Computed values

| crystal | space group | method | formation enthalpy [eV/atom] | measured |
|---|---|---|---|---|
| Cu2ZnB2S5 | P1 | DFT (r2SCAN) | -0.52 | - |
| orthorhombic ScCoAs | Pnma | DFT (r2SCAN) | -0.93 | - |
| rhombohedral CdInGaS4 | R3m | r2SCAN+rVV10 | -0.74 | - |
| CsRhSn2S6 | C2/m | DFT (PBE) | -0.70 | - |
| rhombohedral RbGeBr3 | - | DFT (r2SCAN) | -1.18 | - |
| orthorhombic Tm2O3 | Pmn21 | DFT (r2SCAN) | -3.81 | Tm2O3 (Ia-3): formation enthalpy -451.8 kcal/mol (298 K, combustion calorimetry) |
| cubic Cs2Co2O5 | I213 | r2SCAN+U | -1.20 | - |
| Sr6Y2Al4O15 | C2 | DFT (r2SCAN) | -3.35 | - |
| cubic CsYNiF6 | F-43m | r2SCAN+U | -3.37 | - |
| kesterite Cu2ZnSnSe4 | I-4 | DFT (r2SCAN) | -0.47 | formation enthalpy -392 kJ/mol (calorimetry of direct synthesis from the elements) |
| triclinic RbTi2O3N | P-1 | r2SCAN+rVV10 | -2.66 | - |
| ThNi9Si4 | I41/amd | DFT (r2SCAN) | -0.25 | - |
| Cs2LiLuSb2 | P-4m2 | DFT (r2SCAN) | -0.87 | - |
| SrBeScF7 | P21/m | DFT (r2SCAN) | -3.98 | - |
| orthorhombic AlSiCN | Pmc21 | DFT (r2SCAN) | -0.93 | - |
| orthorhombic CaLaFeH5 | Imm2 | DFT (r2SCAN) | -0.51 | - |
| AgMnF4 | P-1 | r2SCAN+U+rVV10 | -2.23 | - |
| tetragonal Li2ZnCl4 | I-4 | DFT (PBE) | -1.58 | - |
| triclinic Y3Zr7Si8 | P1 | DFT (r2SCAN) | -0.94 | - |
| hexagonal Ta3Re2Ge3C | P63/mcm | DFT (r2SCAN) | -0.18 | - |
| orthorhombic U2NiP | Pnma | DFT (r2SCAN) | -0.58 | - |
| Cs2LiCrI6 | P-3m1 | r2SCAN+rVV10 | -1.28 | - |
| triclinic As3S6I | P1 | r2SCAN+D4 | -0.06 | - |
| triclinic Cs3Fe2W9O30 | P1 | r2SCAN+U | -2.19 | - |